Computed values

cubic BaZrO3 (Pm-3m) by DFT-HSE06 → calculated widest band gap in the vicinity of the Fermi level 4.703 eV, calculated HOMO-LUMO energy gap ΔE_HL 4.703 eV; vs measured: band gap 5.0 eV (perovskite, powder, optical spectroscopy)
Sc2Se2Te (Immm), substitutional Bi impurity at the Te site (BiTe), on 1 of 9 sublattice sites by MS-PBEl (remark: doubtful) → calculated widest band gap in the vicinity of the Fermi level 0.303 eV
VTaC2 (P3), neutral C interstitial, 36-atom cell, from the pure elements by r2SCAN+SOC (remark: doubtful: it includes the strain energy of another functional's geometry) → E_f -0.27 eV
RbLaSiC4N8 (I-4) by optB86b-vdW → calculated widest band gap in the vicinity of the Fermi level 4.086 eV, calculated HOMO-LUMO energy gap ΔE_HL 4.086 eV
AgIn2SbSe2 (I-4m2) by DFT-PBEsol → volume per atom 29.7 Å³ per atom
Cs3AgF4 (Immm), (100) surface, 10.1 Å film by DFT-HSE06 → conduction band minimum below the vacuum level 1.21 eV
Rb2CaBr4 (C2/m), substitutional S impurity at the Br site (SBr) (next to 2 Ca), on 1 of 20 sublattice sites by DFT-PBEsol → substitution energy E_sub 2.72 eV
HfSnO4, slab cut parallel to the (001) plane, slab thickness of about 10 Å, indexed in the ordered cell, O atoms nearest the surface replaced with Se by rev-vdW-DF2 → conduction band minimum below the vacuum level 6.33 eV
ordered Mg1.5Cd1.5La4Ge (I4/mmm) by DFT-HSE06 → N(E) within ~0.4 eV of E_F 0.726 states/eV per atom
Gd2Zr2O7 (Fd-3m), Cl substituting for O (next to 4 Gd), 1 in 28 by DFT-PBEsol → lattice parameter a 10.69 Å, average bond length at the dopant site (4 nearest neighbors) 2.641 Å, change in cell volume per atom 5.297 %
La3Y2ScO6 (C2/m) by AM05 (remark: doubtful: it includes the strain energy of another functional's geometry) → mixing enthalpy with respect to R-3m LaYO2 and R-3m LaScO2 5.039 meV/atom
Ba2GaSe (Cmcm) by DFT-r2SCAN → volume per atom 37.2 Å³ per atom